Calculated properties

orthorhombic AlAs2In2Sb(100) surface (Imm2, orthorhombic), slab thickness = 6.5 Å by RPBE (remark: doubtful: it includes the strain energy of another functional's geometry) -> surface formation energy 0.38 J/m2
CrFeTe2 (P-3m1) by AM05 -> calculated VBM–CBM gap 0.00 eV
tetragonal Mn2Ni5Pt (P4/mmm, tetragonal), neutral vacant nickel site (next to 4 Mn and 8 Ni), relative to the pure elements, supercell of 32 atoms by GGA-PBEsol -> ΔEf 2.10 eV
cubic AgGeLi2(110) surface (Fm-3m, cubic), slab thickness = 6.6 Å by GGA-PBEsol -> surface formation energy 0.79 J/m2
TaSe2 (C2/m), sheet, 2 layers by PBE+D3(BJ) -> DOS within ~0.2 eV of EF 0.469 states/eV per atom
orthorhombic GeHfO10W2 (Pmm2, orthorhombic) by GGA-PBE -> atomic volume 12.8 Å3/atom
trigonal Co4Cu3 (P3m1, trigonal) by MACE-MPA-0 (machine-learned potential) -> K0 163 GPa
antiferrodistortive strontium titanium trioxide by DFT-LDA -> atomic volume 11.5 Å3/atom; vs experiment: volume 11.84 Å³/atom (diffraction)
cubic boron monoarsenide(110) surface (F-43m, cubic), slab thickness = 16.9 Å by SevenNet-l3i5 (machine-learned potential) -> surface formation energy 1.01 J/m2
rhombohedral O6Sc3Y (R3, rhombohedral), neutral vacant scandium site (site 1 of 3), 40 atoms per supercell by GGA-PBE -> net spin magnetization integrated over the cell 2.999 μ_B, largest atomic spin magnetic moment 0.441 μ_B
rhombohedral AsGa2N(11-20) surface (R3m, rhombohedral), slab thickness = 7.1 Å by DFT-LDA (remark: doubtful: it includes the strain energy of another functional's geometry) -> surface formation energy 0.40 J/m2
tetragonal Li2CaSiO4 (lithium calcium orthosilicate) (I-42m, tetragonal), neutral calcium on the lithium site, 32 atoms per supercell by DFT-LDA -> net spin magnetization integrated over the cell 0.926 μ_B, largest atomic spin magnetic moment 0.107 μ_B
monoclinic Br2I2InLi (P2/m, monoclinic), two-dimensional structure, 1-layer by PBE+D3(BJ) -> electron affinity 4.96 eV
monoclinic S2Se2SnZr (P2/m, monoclinic), bismuth at the selenium position, sublattice concentration 1/8 by PBE+D3(BJ) -> ΔE_sub 1.05 eV
CoNiSi4 (R-3m), (11-20) surface, 3.8 Å film by DFT-LDA (remark: doubtful: it includes the strain energy of another functional's geometry) -> surface formation energy 1.89 J/m2
AuAg3 (P63/mmc), (0001) surface, 4.7 Å film by revPBE (remark: doubtful: it includes the strain energy of another functional's geometry) -> surface formation energy 0.47 J/m2